Computed values

Task: estimate the DFT-PBE result for a V$_{\mathrm{Se}}^{0}$ center (site 2 of 4) in WMoS$_2$Se$_2$ (P3m1) (supercell size: 36 atoms).
Answer: calculated maximum gap around the Fermi energy 0.392 eV and calculated HOMO-LUMO gap 0.392 eV
As measured, WMoS2Se2 (alloy, P63/mmc) has an optical gap of 1.74 eV (nanostructure, UV-Vis absorbance).

Q: What does RPBE+U give for a KMnS$_2$(001) slab (C2/c) (12.2 Å thick layer) (remark: doubtful)?
A: The workfunction is 4.69 eV.

Q: What does DFT-PBE give for an anatase hafnium(IV) oxide(110) slab (7.1 Å thick layer)?
A: The electron affinity (EA) is 2.61 eV.
Measurements on HfO2 (phase not stated) find an electron affinity of 2.7 eV.

Q: What does hybrid DFT (HSE06) give for demicheleite-(Cl) (bismuth thiochloride) (Pnma)?
A: The calculated bandgap energy is 2.52 eV.
Measurements on BiSCl (Pnma) find a band gap of 1.89 eV (SbSI type).

Q: What does DFT (r2SCAN) give for a WMoO$_4$(010) slab (Cmmm) (3.5 Å thick layer)?
A: The workfunction is 5.64 eV.

Q: What does WC give for Al substituting for Si (6-fold site) in Ge3Si3N8 (Imm2) (1 in 6) (remark: doubtful: the moment doesn't fit the electron count, so bands are partly filled on this k-mesh)?
A: The total magnetization of the cell is 0.830 μ_B and the largest local spin magnetic moment μ$_{spin}$ is 0.034 μ_B.

Q: What does DFT (r2SCAN) give for a V$_{\mathrm{Y}}^{0}$ center in LaYNi$_2$C$_4$ (Pmm2) (32-atom supercell, referenced to the pure elements)?
A: The energy of formation is 3.28 eV.

Q: What does MACE-MPA-0 (machine-learned potential) give for CaCu5-type LaCo$_5$?
A: The mean atomic volume is 14.6 Å3/atom.
Experiment gives it a volume of 14.96 Å³/atom (diffraction).

Task: estimate the DFT (LDA) result for the (110) surface of IrInBi (F-43m) (9.1 Å film).
Answer: nearest-neighbor distance averaged over all atoms 2.709 Å, extent of the slab's atomic coordinates along the surface normal 7.156 Å and shortest interatomic distance 2.628 Å

Task: estimate the DFT-PBEsol result for Pb$_3$CdSn$_2$Te$_3$Se$_3$ (Amm2).
Answer: calculated bandgap energy 0.00 eV

Task: estimate the HSEsol result for the (11-20) surface of GaAlNP (R3m) (5.3 Å film).
Answer: ionization energy 5.93 eV

Task: estimate the PBE+D3(BJ) result for Na$_2$BrCl (P4/mmm) (remark: doubtful: it includes the strain energy of another functional's geometry).
Answer: ΔE$_f$ -1.86 eV/atom

Task: estimate the PW91 result for a V$_{\mathrm{In}}^{0}$ center in InBPSb (R3m) (28-atom supercell, referenced to the pure elements) (remark: doubtful: it includes the strain energy of another functional's geometry).
Answer: energy of formation 1.79 eV

Task: estimate the DFT (r2SCAN) result for the (100) surface of BaAl4 (I4/mmm) (6.8 Å film).
Answer: electronic density of states near the Fermi level (within about 0.2 eV) 0.603 states/eV per atom

Task: estimate the DFT (r2SCAN) result for the (11-20) surface of PdNiSi (P3m1) (7.9 Å film).
Answer: workfunction 4.88 eV

Task: estimate the DFT-PBEsol result for InGaPSb (Pmm2).
Answer: unit-cell edge length a 4.186 Å, cell parameter along the b axis 4.254 Å and c 6.030 Å

Task: estimate the DFT-PBE result for a RhCuAl$_4$(100) slab (I422) (12.0 Å thick layer).
Answer: calculated bandgap energy 0.00 eV

Q: What does r²SCAN+D3(BJ) give for a neutral S vacancy (next to 4 Al) in AgAl5S8 (F-43m) (28-atom cell, from the pure elements) (remark: doubtful: it includes the strain energy of another functional's geometry)?
A: The energy of formation is 4.29 eV.

Task: estimate the DFT-PBE result for SiGe (Pm).
Answer: unit-cell edge length a 6.855 Å, cell parameter along the b axis 3.962 Å and c 12.99 Å

Q: What does DFT-PBE give for a Cu$_{\mathrm{i}}^{0}$ center in SnGe$_3$Si$_2$N$_8$ (Pm) (supercell size: 28 atoms)?
A: The total magnetization of the cell is 1 μ_B and the largest local spin magnetic moment μ$_{spin}$ is 0.425 μ_B.

Task: estimate the SevenNet-l3i5 (machine-learned potential) result for SnSi$_2$Ge$_3$ (Pmn2$_1$).
Answer: K$_0$ 66 GPa

Q: What does DFT (r2SCAN) give for a 2H-aluminium nitride(10$\bar{1}$0) slab (16.2 Å thick layer)?
A: The calculated min. direct gap is 3.391 eV.
In experiments on bulk AlN (P63mc), the band gap is 6.1 eV.

Task: estimate the DFT (LDA) result for a TiV$_4$Si$_3$(101) slab (I4/mcm) (10.6 Å thick layer).
Answer: workfunction 4.51 eV

Q: What does DFT (LDA) give for a V$_{\mathrm{Si}}^{0}$ center (next to 4 Si) in Ge$_3$Si$_5$ (Amm2) (biaxial ε$_∥$ = +4.5% on (001), 32 atoms/cell)?
A: The total magnetization of the cell is 0.002 μ_B and the largest local spin magnetic moment μ$_{spin}$ is 0.000 μ_B.